First-principles data

r2SCAN+rVV10 predicts that Cs5IBr4 (I4/mmm) has a theoretical direct band gap with SOC of 4.05 eV.
r2SCAN meta-GGA predicts that orthorhombic WIn<sub>2</sub>CeO<sub>8</sub> (Cmmm) has a theoretical direct band gap with SOC of 2.13 eV.
r2SCAN+rVV10 gives monoclinic Pb<sub>3</sub>SbCl<sub>3</sub> (P2<sub>1</sub>/m) a theoretical direct band gap with SOC of 0.32 eV.
r2SCAN meta-GGA gives cubic LaSrLiTeO<sub>6</sub> (F-43m) a theoretical direct band gap with SOC of 4.19 eV.
r2SCAN+rVV10 predicts that orthorhombic CuYCaTeSe<sub>2</sub> (Cmcm) has a theoretical direct band gap with SOC of 0.92 eV.
r2SCAN meta-GGA gives K2USnO6 (Fm-3m) a theoretical direct band gap with SOC of 1.91 eV.
r2SCAN meta-GGA gives orthorhombic HfLiSbS<sub>4</sub> (Imma) a theoretical direct band gap with SOC of 0.88 eV.
r2SCAN meta-GGA gives Ca2Sn3O8 (C2/m) a theoretical direct band gap with SOC of 3.55 eV.
r2SCAN+rVV10 gives orthorhombic Sn<sub>2</sub>BaTe<sub>3</sub> (Pmc2<sub>1</sub>) a theoretical direct band gap with SOC of 0.75 eV.
r2SCAN+rVV10 predicts that orthorhombic InBa<sub>2</sub>SbTe<sub>5</sub> (Pnma) has a theoretical direct band gap with SOC of 0.95 eV.
r2SCAN+rVV10 predicts that tetragonal K<sub>3</sub>RbTe<sub>2</sub> (P-4m2) has a theoretical direct band gap with SOC of 2.27 eV.
r2SCAN+rVV10 predicts that Tl2HfI4Cl2 (C2/m) has a theoretical direct band gap with SOC of 2.25 eV.
r2SCAN meta-GGA predicts that monoclinic Ir<sub>2</sub>V<sub>2</sub>GeSi (Pm) has a theoretical direct band gap with SOC of 0.69 eV.
r2SCAN+rVV10 gives Ag2HgCl4 (I-4) a theoretical direct band gap with SOC of 1.26 eV.
r2SCAN meta-GGA predicts that trigonal BaTlKF<sub>6</sub> (P-31c) has a theoretical direct band gap with SOC of 4.45 eV.
r2SCAN+rVV10 gives monoclinic SnKI<sub>2</sub>Br (P2<sub>1</sub>/m) a theoretical direct band gap with SOC of 2.37 eV.
r2SCAN meta-GGA predicts that monoclinic BaBiO<sub>5</sub>N (Cm) has a theoretical direct band gap with SOC of 2.63 eV.
r2SCAN+rVV10 gives triclinic C<sub>14</sub>H<sub>13</sub>BrCl<sub>2</sub>N<sub>2</sub>O<sub>2</sub>PtS (P-1) a theoretical direct band gap with SOC of 2.06 eV.
r2SCAN+rVV10 predicts that orthorhombic AuYSrTeSe<sub>2</sub> (Cmcm) has a theoretical direct band gap with SOC of 1.12 eV.
r2SCAN meta-GGA predicts that monoclinic PtPdLa<sub>2</sub>O<sub>6</sub> (C2/m) has a theoretical direct band gap with SOC of 1.00 eV.
r2SCAN+rVV10 predicts that trigonal RuTlKBr₆ (P3̄1c) has a theoretical direct band gap with SOC of 0.72 eV.
r2SCAN+rVV10 gives monoclinic SnCsCl<sub>3</sub> a theoretical direct band gap with SOC of 3.11 eV. In experiments on it, the optical gap is 3.33 eV (at room temperature, by UV-visible absorption spectroscopy, on a powder).
r2SCAN meta-GGA predicts that Nb4Ni5Sn5 (I-4) has a theoretical direct band gap with SOC of 0.84 eV.
r2SCAN+rVV10 gives Cs2Au2SeS (Amm2) a theoretical direct band gap with SOC of 2.21 eV.
r2SCAN+rVV10 gives monoclinic CdTlLiBr<sub>4</sub> (P2<sub>1</sub>/m) a theoretical direct band gap with SOC of 3.40 eV.
r2SCAN+rVV10 gives Na2BaSnS4 (I-42m) a theoretical direct band gap with SOC of 3.06 eV. In the lab, Na2BaSnS4 (I-42d) shows a band gap of 3.27 eV (powder).
r2SCAN+rVV10 predicts that tetragonal Ga<sub>2</sub>ZnTe<sub>4</sub> (I-42m) has a theoretical direct band gap with SOC of 0.69 eV. Experiment gives Ga2ZnTe4 (defect chalcopyrite, I-4) a band gap of 1.35 eV (298 K, structure uncertain).
r2SCAN+rVV10 gives Rb2PbCeSe4 (P2/m) a theoretical direct band gap with SOC of 0.49 eV.
r2SCAN meta-GGA gives SrHgOSe (P63mc) a theoretical direct band gap with SOC of 0.82 eV.
r2SCAN+rVV10 gives monoclinic C<sub>15</sub>H<sub>14</sub>INO (P2<sub>1</sub>) a theoretical direct band gap with SOC of 2.81 eV.
r2SCAN+rVV10 predicts that orthorhombic RaPoI (Immm) has a theoretical direct band gap with SOC of 0.55 eV.
r2SCAN meta-GGA gives SrHfO3 (R-3) a theoretical direct band gap with SOC of 5.26 eV. As measured, SrHfO3 (Pnma) has a band gap of 6.1 eV (film, spectroscopic ellipsometry).